## As<sub>3</sub>B<sub>4</sub>GaPSb (P1), (100) plane strained biaxially by -2%
PBEsol results
hole mass (harmonic mean over directions): 0.244 m_e
energy relative to the unstrained cell: 11.18 meV/atom
mean in-plane stress, positive in tension: -5.886 GPa

## GeTiO3 (Pm-3m)
TM results
median energy of the optical transitions: 4.455 eV

## Fe-Pt-Al compound Fe<sub>2</sub>PtAl<sub>3</sub> (P4/mmm), under uniaxial strain of +2% in the [100] direction, other dimensions fixed
HSEsol results
net moment: 0.8 μB/atom

## C18H10Br2N2O4 (P21/c), at 1 GPa
PET-MAD-S 1.6+D3(BJ) (machine-learned potential) results
volume: 10 Å³/atom
experiment: C18H10Br2N2O4 (P21/c) at ambient pressure: volume = 11.16 Å³/atom (300 K, diffraction)

## AgBSe<sub>2</sub> (C2/c)
PBEsol results
bulk modulus: 55 GPa

## Ba<sub>2</sub>GaNbO<sub>6</sub> (barium gallium niobium oxide) (P4/mmm)
PBEsol results
energy of formation: -2.7 eV/atom

## 15R-SZn, strained +2.25% in shear between [1-100] and [11-20]
Stillinger-Weber (force field) results
energy relative to the unstrained cell: 0.710 meV/atom
shear stress: 0.521 GPa

## CoCuO<sub>4</sub> (cobalt copper oxide) (I4<sub>1</sub>md), under an applied pressure of 16 GPa
PBEsol results
net moment: 0.3 μB/atom

## Rh-Pd compound Rh<sub>2</sub>Pd<sub>3</sub> (R-3m), under uniaxial strain of +1.6% in the [1-100] direction, other dimensions fixed
r2SCAN results
density of states within about 0.2 eV of the Fermi level: 1.679 states/eV per atom
energy relative to the unstrained cell: 3.575 meV/atom
uniaxial stress, positive in tension: 5.082 GPa

## Mg2PbZn2Te5 (R3m)
r2SCAN results
volume: 34 Å³/atom

## SSe<sub>9</sub>Sn<sub>3</sub>Ta<sub>2</sub> (P3m1)
r2SCAN+rVV10 results
volume: 24 Å³/atom

## Sr<sub>2</sub>TiSnO<sub>6</sub> (strontium titanium tin oxide) (Pmm2)
B3LYP+SOC results
calculated band gap: 4.2 eV